Computed values

DFT-PBEsol gives Ca2HfIr4Ti3 (C222) a volume of 19.6 Å³ per atom.

HISS gives CrGa (Fd-3m) (on the lattice of CrAl) a largest spin moment on one atom of 4.018 μB.

SCAN gives Br4Cs2I2Sn (I4/mmm) a calculated band gap of 1.09 eV. Experimentally, Br4Cs2I2Sn (alloy, Fm-3m) has an optical gap of 1.63 eV (film, UV-vis-NIR absorption edge).

MS1 gives fluorite-type PtSn2 a density of states within about 0.2 eV of the Fermi level of 0.317 states/eV per atom and a mean Fermi velocity of 9.056 10⁵ m/s.

DFT-r2SCAN gives HfPo (F-43m) a volume of 36.4 Å³ per atom. As measured, HfPo (P63/mmc) has a volume of 23.95 Å³/atom (diffraction).

MACE-MPA-0 (machine-learned potential) predicts that AlIn2N4Sc (I4/mmm) (remark: without LO-TO splitting) has a highest zone-center phonon frequency of 520 cm⁻¹.

DFT-r2SCAN predicts that Cu2P2Si (I-42d) has a lattice constant a of 6.301 Å, a lattice constant c of 7.867 Å, a density of 4.618 g/cm³ and a mean distance to the nearest neighbour of 2.253 Å.

HSE06+D3 gives tetradymite-type Bi2Se2Te (+3.6% uniaxial deformation along [0001], cell otherwise fixed) a mean distance to the nearest neighbour of 2.931 Å, a shortest distance from Bi to its first shell of neighbours of 2.856 Å and a longest distance from Bi to its first shell of neighbours of 3.229 Å.

GAM gives FeGa2Ti2 (P4/mbm) (remark: doubtful) a volume of 15.6 Å³ per atom.

DFT-r2SCAN gives AuCaGa6 (P4/mmm) (at a pressure of 5 GPa) a volume of 18.2 Å³ per atom.

r2SCAN+SOC predicts that Cl6CuNiRb2 (P-3m1) has a net magnetic moment of 0.30 μB per atom.

DFT-PBEsol gives Nb2CrFe3 (P63/mmc) a lattice constant a of 4.794 Å, a lattice constant c of 7.622 Å, a density of 8.873 g/cm³, a mean distance to the nearest neighbour of 2.474 Å, a shortest distance from Cr to its first shell of neighbours of 2.378 Å and a longest distance from Cr to its first shell of neighbours of 2.378 Å.

DFT (LDA) gives CSe2Ti6 (C2/m) (-3.6% biaxial strain parallel to (001)) a density of states within about 0.2 eV of the Fermi level of 0.658 states/eV per atom.

DFT (LDA) gives ordered W0.5Mo0.5Te2 (Amm2) a formation energy of -0.11 eV per atom.

DFT-r2SCAN predicts that Pt2SSe5Sn (P3m1) (remark: doubtful: it includes the strain energy of another functional's geometry) has a formation energy of -0.43 eV per atom.

vdW-DF2 predicts that Ag8Al (I4/mmm) has a volume of 19.6 Å³ per atom.

rev-vdW-DF2 gives GaHSiSr (P3m1) (+2.4% (10-10) biaxial strain, out-of-plane dimension fixed) an energy relative to the unstrained cell of 7.861 meV/atom and a mean in-plane stress, positive in tension of 2.742 GPa.

HISS predicts that Ba3O10SrTi4 (I4/mmm) has a net magnetic moment of 0.00 μB per atom.

rSCAN gives Ba2SbBr (R-3m) a hole mass (harmonic mean over directions) of 0.697 m_e.

DFT-r2SCAN predicts that AsBaFMg (P4/nmm) (remark: doubtful) has a lattice constant c of 9.596 Å. In the lab, it shows a = 4.386, c = 9.592 Å (LaOAgS-type (1111) tetragonal, 293 K, powder XRD).

DFT-r2SCAN predicts that Hg2Zn5S7 (I-4m2) (remark: without LO-TO splitting) has a highest zone-center phonon frequency of 326 cm⁻¹.

DFT-r2SCAN gives trigonal BaSi2 (P-3m1) (+1.6% uniaxial strain along [11-20]) a volume of 25.7 Å³ per atom. Measurements on unstrained BaSi2 (P-3m1) find a volume of 25.20 Å³/atom (diffraction).

DFT-HSE06 gives GdRbTe2 (R-3m) (cell parameters taken from RbCeTe2) a net magnetic moment of 1.75 μB per atom.

DFT-PBEsol predicts that Ni6PtW (P4/mmm) has a density of states within about 0.2 eV of the Fermi level of 0.782 states/eV per atom.

PET-MAD-S 1.6 (machine-learned potential) gives CuP2Zr6 (P-62m) an elastic constant C44 of 78.16 GPa, a Poisson's ratio (Hill average) of 0.281, a longitudinal speed of sound in a polycrystal of 5.676 km/s, a transverse speed of sound in a polycrystal of 3.134 km/s and an elastic Debye temperature of 390.2 K.

HSE06+D3(BJ) predicts that MoS6W2 (P-6m2) has a calculated smallest direct gap of 1.906 eV.

DFT-HSE06 gives V5Al2C3 (R-3m) (+1.5% shear strain between [1-100] and [11-20]) a calculated band gap of 0.00 eV.

WC gives spinel CdAl2O4 (Fd-3m) (at 4 GPa) a bulk modulus of 200 GPa.

PET-OMat-S (machine-learned potential) gives YCuAlGa (Cmc21) a bulk modulus of 83 GPa.

DFT-r2SCAN gives Cd5O12V4 (C2/c) (cell parameters taken from V4Mn5O12) a largest spin moment on one atom of 1.542 μB.

DFT-HSE06 gives AuH6LiRb2 (I4/mmm) a volume of 16.5 Å³ per atom.

MACE-MPA-0 (machine-learned potential) gives BeN2Pb (I-42d) (cell parameters taken from BeGeN2) an elastic constant C44 of 119.6 GPa, a Poisson's ratio (Hill average) of 0.414, a longitudinal speed of sound in a polycrystal of 6.398 km/s, a transverse speed of sound in a polycrystal of 2.453 km/s and an elastic Debye temperature of 391.7 K.